Calculated properties

CoTi (space group No. 166)
functional: MACE-MPA-0 (machine-learned potential)
ΔEf: -0.08 eV/atom
experiment: CoTi (Pm-3m): formation enthalpy -82.6 kJ/mol, or -0.428 eV/atom (298 K, direct synthesis calorimetry)

Sn₄PbS₅ (space group No. 139)
functional: PBE
cell volume per atom: 25.7 A^3/atom

ordered PbZr₀.₅Ti₀.₅O₃ (space group No. 123), in the unit cell of Ba₂ZrTiO₆
functional: PBE+U
calculated Eg (direct): 2.048 eV

GeSi₅ (space group No. 51), -2.4% [010] uniaxial strain
functional: PBE
direction-averaged hole mass mh (harmonic mean): 0.200 m₀
energy relative to the unstrained structure: 5.942 meV atom⁻¹
applied uniaxial stress (σ > 0 for tension): -3.856 GPa

In3Al5N8 (space group P3m1), +0.75% shear strain between [1-100] and [0001]
functional: PBEsol
average nearest-neighbor distance: 1.940 Å
minimum first-shell coordination distance d_min of Al: 1.872 Å
maximum first-shell bond length around aluminum: 1.965 Å

ordered SnS₁.₅Se₀.₅ (space group No. 44), +2.4% [100] uniaxial strain
functional: HSE06@PBE
calculated Eg: 1.58 eV

Mo₂WTa (space group No. 10)
functional: PBE
ΔEf: -0.09 eV/atom

Ag4In (space group P-6m2), +3.6% biaxial strain in the (0001) plane
functional: r2SCAN
density of states within about 0.2 eV of the Fermi energy: 0.250 states/eV per atom

In₃Cu₇ (space group No. 5), -1% [010] uniaxial strain
functional: PET-OMAD-S (machine-learned potential)
cell volume per atom: 14.2 A^3/atom
experiment: unstrained In3Cu7 (P-1): volume 14.67 Å³/atom (diffraction)

NiPtCo₂Si₄ (space group No. 6), biaxially strained by -1% in the (001) plane
functional: PBEsol
cell volume per atom: 12.3 A^3/atom

YAl3InN5 (space group Imm2), on the lattice of YSc3InN5
functional: SCAN
electron effective mass: 0.14 m₀

ZrC (space group P63mc)
functional: PBEsol
cell volume per atom: 15.9 A^3/atom
experiment: ZrC (Fm-3m): volume 12.98 Å³/atom (298 K, diffraction)